CdHg2ZnTe4 (Pmm2), As substituting for Te (next to 2 Hg and 2 Zn), 12.5% As | PBE+D3 | computed HOMO-LUMO gap 0.000 eV
ordered Sn0.125Si0.875 (R3m, No. 160), Al_{Si} (site 7 of 7), 3.57% Al | PBEsol | computed HOMO-LUMO gap 0.000 eV
ordered GaTe0.5Se0.5 (P-6m2, No. 187), neutral Ga_{Se}, 32-atom cell | PBE+D3(BJ) (remark: doubtful: the moment doesn't fit the electron count, so bands are partly filled on this k-mesh) | computed HOMO-LUMO gap 0.000 eV | computed maximum bandgap in the neighbourhood of the Fermi energy 0.211 eV [observed: GaTe0.5Se0.5 (alloy, monoclinic, C2/m): band gap = 1.8 eV (nanostructure, photoluminescence)]
Ga9In2GeAs12 (P3m1, No. 156), far pair | revPBE+D3(BJ) | computed HOMO-LUMO gap 0.000 eV
NiPtTi2Si2 (Pmc21, No. 26), neutral Ti_{Pt}, 24-atom cell | r²SCAN | computed HOMO-LUMO gap 0.000 eV
galena (PbS) (Fm-3m, No. 225), neutral V_{S}, 32-atom cell | r²SCAN | computed HOMO-LUMO gap 0.000 eV
Al2GaIn3Sb6 (P-4m2, No. 115), neutral V_{Al}, 24-atom cell | PBEsol | computed HOMO-LUMO gap 0.000 eV
Ge3Si3N8 (P-6), C substituting for N (next to 3 Si), 1 in 16 | HSE06@PBE | computed HOMO-LUMO gap 1.894 eV | net magnetic moment of the simulation cell (spin only) 1 Bohr magnetons | largest atomic spin magnetic moment 0.231 Bohr magnetons
CdMgPCl (I212121, No. 24), Ge_{P}, 1 in 8 | PBE0@PBE | computed HOMO-LUMO gap 1.909 eV | net magnetic moment of the simulation cell (spin only) 1 Bohr magnetons | largest atomic spin magnetic moment 0.135 Bohr magnetons
Cu2SnS3 (Cc), P substituting for S (site 1 of 3), 16.7% P | PBEsol | computed HOMO-LUMO gap 0.000 eV
Ga4Te2SeS (P3m1, No. 156), neutral S_{Se}, 32-atom cell | LDA | computed HOMO-LUMO gap 0.152 eV
ordered Cd0.5Zn0.5O (P3m1, No. 156), Al_{Zn} (site 2 of 3), 1 in 9 | PBE | computed HOMO-LUMO gap 0.000 eV
rutile MgF2 (P42/mnm), S substituting for F, under +1.5% of biaxial strain in the (001) plane, 1 in 16 | PBE0@PBE | computed HOMO-LUMO gap 3.409 eV | net magnetic moment of the simulation cell (spin only) 1 Bohr magnetons | largest atomic spin magnetic moment 0.461 Bohr magnetons
ordered InSb0.5As0.5 (P-4m2, No. 115), Sn_{In}, 1 in 16 | PBEsol | computed HOMO-LUMO gap 0.000 eV
GaTlPAs (R3m, No. 160), neutral H_{i}, 28-atom cell | PBEsol+D3 | computed HOMO-LUMO gap 0.000 eV
B1 PbSe, neutral Pb_{Se}, 32-atom cell | LDA | computed HOMO-LUMO gap 0.000 eV